When a neutral vacant Ba site (site 1 of 2) in orthorhombic TaMnBa4O8 [Cmmm, #65] (28-atom host supercell, chemical potentials taken from the elemental phases) is calculated with r2SCAN, the ΔE_f is 6.10 eV.

When a (11-20) slab of nickel trifluoride (~10 Å thick, outermost F replaced by H) is calculated with HSE03, the EA is 6.81 eV.

When a neutral S vacancy (site 1 of 4) in Zr2NbMoS8 [Imm2] (24-atom cell) is calculated with rMS-RPBEl, the density of states within about 0.4 eV of the Fermi energy is 0.433 states/eV per atom.

When As on the Se site (site 1 of 5) in monoclinic Pt3Hf2Se5Te5 [Cm, #8] (1-in-10 replacement) is calculated with HSE06+D3(BJ), the density of states within about 0.4 eV of the Fermi energy is 0.127 states/eV per atom.

When the (10-11) surface of rhombohedral Ir3Hf2Y2 [R-3m, #166] (film 7.8 angstroms in thickness) is calculated with r2SCAN, the mean distance to the closest neighbouring atom is 2.689 angstrom, the slab thickness between the outermost nuclei is 6.484 angstrom and the smallest interatomic separation is 2.621 angstrom.

When Al substituting for Ga (site 3 of 7) in Mg3Ga13 [Amm2] (1 in 26) is calculated with HSE06, the substitutional energy is 0.09 eV.

When a neutral vacant C site (site 3 of 3) in monoclinic Ti6C5O [C2/m, #12] (36-atom host supercell, chemical potentials taken from the elemental phases) is calculated with r2SCAN, the ΔE_f is 1.26 eV.

When tetragonal Mo6VTa [P4/mmm, #123] is calculated with r2SCAN, the a-axis length is 4.448 angstrom and the c-axis lattice parameter is 6.299 angstrom.

When the (100) surface of Pt4NiCu5 [C2/m] (13.0 Å film) is calculated with HSE06, the net magnetization is 0.18 μB per atom.

When O on the N site in pyrite-type palladium pernitride (1-in-32 replacement) is calculated with r2SCAN (remark: doubtful), the substitutional energy is -0.61 eV.

When Al on the Zn site in tetragonal Ga2ZnMn [P4/mmm, #123] (1-in-8 replacement) is calculated with PBEsol+DMFT, the largest screened d-shell local moment in the paramagnetic phase is 2.870 μ_B and the largest instantaneous d-shell magnetic moment is 3.161 μ_B.

We ran BEEF-vdW on a neutral vacant Pd site (4-fold site) in tetragonal CuPd5Se8 [I-4m2, #119] (28-atom host supercell, chemical potentials taken from the elemental phases) (remark: doubtful: it includes the strain energy of another functional's geometry) and found that its ΔE_f is 0.41 eV.

When tetragonal Ni2SmSb2 [P4/nmm, #129] is calculated with r2SCAN (remark: not the ground state), the density of states within about 0.2 eV of the Fermi energy is 1.122 states/eV per atom, the spin polarization near the Fermi level is 49.93 % and the largest single-site spin moment (m_max) is 5.336 μ_B.

We ran r2SCAN on Al on the Hg site (site 1 of 2) in monoclinic ZrHg3Se2Br6 [P21/c, #14] (8.33% Al-doped) (remark: doubtful: the cells may differ in a second way, such as a distortion that only some of them made, so their differences needn't come from the stated change) and found that its average distance from the dopant site to its 2 nearest neighbors is 2.362 angstrom.

We ran HSE12 on the neutral Ag self-interstitial in orthorhombic AgRbO2 [Pmmm, #47] (32-atom simulation cell) and found that its computed largest spacing between adjacent energy levels near the Fermi level is 1.550 eV, its computed energy gap between occupied and unoccupied states is 0.096 eV, its net spin magnetic moment per cell is 0.998 μ_B and its largest single-site spin moment (m_max) is 0.113 μ_B.

We ran WC on the (110) surface of orthorhombic PdNaKSe2 [Cmc21, #36] (film 10.7 angstroms in thickness) and found that its E_vac − E_VBM is 3.53 eV.

When a (100) slab of Bi3Pd2Sr2 (thickness ≈ 11 Å, indices referred to the ordered cell) is calculated with LDA, the electron work function is 2.95 eV.

When monoclinic MnTi4Zr [C2/m, #12] is calculated with PBEsol, the density of states within about 0.2 eV of the Fermi energy is 0.899 states/eV per atom.

We ran TPSS on the (100) surface of orthorhombic Y2MgBaO5 [Immm, #71] (film 5.6 angstroms in thickness) and found that its EA is 1.60 eV.

We ran PBEsol on a neutral Li interstitial in Sr2YAsO6 [R-3] (30-atom cell, from the pure elements) and found that its ΔE_f is 2.00 eV.

We ran HSE06 on Bi on the Sb site (6-fold site) in hexagonal Pd6YSb4 [P-6m2, #187] (1-in-12 replacement) and found that its substitutional energy is 0.63 eV.

When the (001) surface of Pd8AuIn2 [C2/m] (18.1 Å film) is calculated with PBEsol, the computed E_g is 0.00 eV.

When the (010) surface of orthorhombic silver aluminium sulfide [Pna21, #33] (film 7.9 angstroms in thickness) is calculated with HSE06, the EA is 3.52 eV.

When the (100) surface of Cd4HgSSe4 [Imm2] (6.4 Å film) is calculated with HISS, the E_vac − E_VBM is 6.36 eV.

We ran HSE06 on the (100) surface of ScNiSn [Pnma] (13.2 Å film) and found that its computed E_g is 0.00 eV.

We ran LDA on KNaLi4Ag2I8 [Cm] and found that its CBM effective mass is 0.31 m₀.

When monoclinic ordered Sn0.1875Si0.8125 [Pm, #6] is calculated with HSE06, the computed largest spacing between adjacent energy levels near the Fermi level is 0.465 eV and the computed energy gap between occupied and unoccupied states is 0.465 eV.

When Au on the Ca site in K2NiF4-type C2S [I4/mmm, #139] (1-in-10 replacement) is calculated with HSE06, the computed largest spacing between adjacent energy levels near the Fermi level is 2.840 eV, the computed energy gap between occupied and unoccupied states is 1.119 eV, the net spin magnetic moment per cell is 1 μ_B and the largest single-site spin moment (m_max) is 0.489 μ_B.

When Li6PO5Br [F-43m] is calculated with HSE06, the computed largest spacing between adjacent energy levels near the Fermi level is 7.076 eV and the computed energy gap between occupied and unoccupied states is 7.076 eV.

In experiments on CuWO4 (triclinic cuproscheelite, P-1), the ordered moment is 0.67 μB (for Cu). We ran N12 on monoclinic copper(II) tungstate [P21/c, #14] (remark: not the ground state) and found that its density of states within about 0.4 eV of the Fermi energy is 0.289 states/eV per atom, its spin polarization near the Fermi level is -25.91 % and its largest single-site spin moment (m_max) is 0.528 μ_B.

When orthorhombic GaAu2Sr5 [Fmmm, #69] is calculated with r²SCAN+D3(BJ)-ATM, the density of states within about 0.4 eV of the Fermi energy is 0.733 states/eV per atom.

We ran HSE06 on a neutral vacant O site (site 1 of 3) in monoclinic CoCa2TeO6 [P21/c, #14] (40-atom host supercell, chemical potentials taken from the elemental phases) and found that its ΔE_f is 3.33 eV.